First-principles data

| formula | space group | system | theory | bulk modulus [GPa] | lab value |
|---|---|---|---|---|---|
| Ru2Y | P6_3/mmc | non-spin-polarized | DFT-r2SCAN | 179 | - |
| W2CoB2 | Immm | - | DFT-r2SCAN | 359 | - |
| CuLuGe | P6_3/mmc | non-spin-polarized | DFT-r2SCAN | 101 | - |
| Mo2Mg3B6 | Cmmm | - | DFT-r2SCAN | 167 | - |
| β-brass (ZnCu) | - | - | DFT-r2SCAN | 136 | bulk modulus = 116.2 GPa (from measured elastic constants) |
| CuAu-type PtNi | - | - | DFT-r2SCAN | 234 | - |
| Ti2Al5Si | P4/mmm | - | DFT-PBE | 111 | - |
| Ga2Pt3Zr2 | P6_3/mmc | - | DFT-PBE | 162 | - |
| Ir2Si | Fm-3m | - | DFT-r2SCAN | 277 | - |
| Ni4Nb5As4 | I4/m | - | DFT-PBE | 189 | - |
| TiPt2 | Immm | - | DFT-r2SCAN | 234 | - |
| AlNi2KO6 | P-31m | - | r2SCAN+rVV10 | 76 | - |